DFT results

* SnGeSi2O8 (Pm), -0.75% biaxial strain in the (100) plane: SevenNet-l3i5 (machine-learned potential) average volume per atom 9.4 Å3/atom
* InGaO3 (R-3, No. 148): PBEsol calculated band-gap energy 1.67 eV [expt.: InGaO3 (β-Ga2O3 type, C2/m): band gap 3.3 eV (approximate)]
* CuFeC2O6 (R-3), on the lattice of MnFeC2O6: r2SCAN+rVV10 magnetic moment 0.50 μB/atom
* BaGd (Pm-3m), -1% biaxial strain in the (001) plane: SevenNet-0 (machine-learned potential) strain energy E_s -1.260 meV atom⁻¹, mean biaxial stress (tension positive) 0.485 GPa
* Sr2CaTeO6 (C2/m, No. 12): PBE conduction-band effective mass 0.53 m0
* LiInO2 (P4/mmm), at 5 GPa: LDA density of states N(E) averaged over approximately E_F ± 0.2 eV 0.081 states/eV per atom
* Cr6GaPb (Pm-3, No. 200): PET-OMat-S (machine-learned potential) (remark: without LO-TO splitting) maximum zone-center phonon frequency (no LO-TO splitting) 282 cm^-1
* SnCdSe2, two-dimensional structure, +1.5% uniaxial strain along a shortest lattice vector: PBE conduction-band effective mass 0.34 m0
* HfMn6SiP3 (P-6m2, No. 187): PBE largest on-site spin moment 2.040 μ_B
* YbTiWO6 (P4mm, No. 99), on the lattice of YbSnWO6: PBEsol (remark: 4f levels left out) density of states N(E) averaged over approximately E_F ± 0.2 eV 0.784 states/eV per atom
* MgH2MoO5 (P-1, No. 2), +1% uniaxial strain along [001]: MACE-MPA-0+D3(BJ) (machine-learned potential) average volume per atom 12.2 Å3/atom [expt.: unstrained MgH2MoO5 (P-1): volume 11.79 Å³/atom (diffraction)]
* InAl3O6 (R3): GW (G₀W₀@PBEsol) calculated band-gap energy 5.84 eV
* WMoN2 (Pnnm, No. 58), +1.6% biaxial strain in the (001) plane, other dimensions held: PBE (remark: doubtful) strain energy E_s 13.68 meV atom⁻¹
* VS2, two-dimensional structure: LDA (remark: doubtful) density of states N(E) averaged over approximately E_F ± 0.2 eV 0.792 states/eV per atom, largest on-site spin moment 0.000 μ_B
* hcp Cu (P63/mmc): GFN1-xTB (tight binding) total energy with respect to the face-centered cubic phase 1.04 meV atom⁻¹
* MnCoPd3Ni3 (P-4m2, No. 115), -1.5% biaxial strain in the (100) plane: PW91 magnetic moment 1.05 μB/atom
* HfTaNbN3 (Imm2): r2SCAN (remark: doubtful: it includes the strain energy of another functional's geometry) ΔE_f -1.37 eV per atom
* ScBiMn2O6 (R3): PBEsol average volume per atom 11.4 Å3/atom
* BaSrNbO4 (I4mm, No. 107): PBE ρ 5.758 g/cm3, avg. NN distance r_NN 2.207 Å, a 4.095 Å, c-axis length 13.13 Å, mean bond length between the Nb site and its 6 nearest neighbours 2.056 Å
* zinc-blende InP (F-43m): LDA Voigt–Reuss–Hill shear modulus 33.90 GPa, Hill-averaged Young's modulus 87.68 GPa, elastic modulus C11 100.2 GPa, elastic modulus C12 55.98 GPa, elastic modulus C44 45.13 GPa [expt.: shear modulus 34.3 GPa (isotropic average of measured elastic constants), Young's modulus 89 GPa, C11 102.2 GPa (single crystal, 298 K), C12 57.6 GPa (cubic ZnS structure), C44 46 GPa]
* WMoO6 (Imma, No. 74), +1.5% uniaxial strain along [010]: PBE0@PBE calculated smallest valence-to-conduction band gap at the same k-point 2.391 eV
* Sb2O3 (Pccn): PBE (remark: doubtful: it includes the strain energy of another functional's geometry) ΔE_f -1.32 eV per atom [expt.: formation enthalpy -692.45 kJ/mol (valentinite (orthorhombic), 298 K)]
* InAlAsSb (Pm, No. 6), +1.5% uniaxial strain along [100]: PBE+D3 average volume per atom 29.5 Å3/atom
* WMoS4 (P-6m2, No. 187), at 3 GPa: PBE+D3(BJ) a 3.126 Å, c-axis length 11.73 Å, ρ 6.823 g/cm3, avg. NN distance r_NN 2.394 Å, min. S–1NN distance 2.389 Å, longest S–neighbour distance in the first coordination sphere 2.398 Å
* ZnInAlS4 (I-4): PET-MAD-S 1.6+D3(BJ) (machine-learned potential) elastic modulus C44 34.57 GPa, VRH Poisson's ratio 0.272, polycrystalline longitudinal elastic wave velocity v_l 4.768 km/s, polycrystalline transverse sound velocity 2.667 km/s, Debye temperature derived from elastic moduli 315.8 K
* MgSiN2 (R3m): LDA average volume per atom 10.7 Å3/atom
* TiTaC2 (C2/m, No. 12), +2.25% uniaxial strain along [001]: r2SCAN calculated band-gap energy 0.00 eV
* YNi4Al (P-6m2, No. 187), +1% biaxial strain in the (10-10) plane: PBE average volume per atom 14.5 Å3/atom
* Hf2WMoN4 (C2/m, No. 12), at 4.5 GPa: PBE average volume per atom 10.7 Å3/atom
* Cd2Zn6S7Se (Cm), -0.75% biaxial strain in the (010) plane: PBEsol a 26.35 Å, lattice parameter b 3.909 Å, c-axis length 6.672 Å, ρ 4.597 g/cm3, avg. NN distance r_NN 2.345 Å, min. S–1NN distance 2.299 Å
* WGeSi (Cm, No. 8), +1.6% uniaxial strain along [001]: PET-OMat-S (machine-learned potential) average volume per atom 14.7 Å3/atom
* MnRu6Al (P4/mmm, No. 123): revPBE density of states N(E) averaged over approximately E_F ± 0.2 eV 1.167 states/eV per atom, spin polarisation in the vicinity of the Fermi level 6.91 %, largest on-site spin moment 2.027 μ_B